Compound; Symmetry; System; lab value; Theory; Average volume per atom [Å³/atom]
K₂MgZrSe₃S; Pm, monoclinic; -; -; HSE; 25
Ti-Co-Ni-Al compound Ti₂Co₅NiAl₄; I4/mmm, tetragonal; +1.5% uniaxial strain along [001]; -; r²SCAN; 12
mercury nitride HgN₆; P2₁/c, monoclinic; -1.5% biaxial strain in the (100) plane; -; rev-vdW-DF2; 17
Zn3P2; R-3c; -; Zn3P2 (P42/nmc): volume 18.59 Å³/atom (diffraction); TM; 16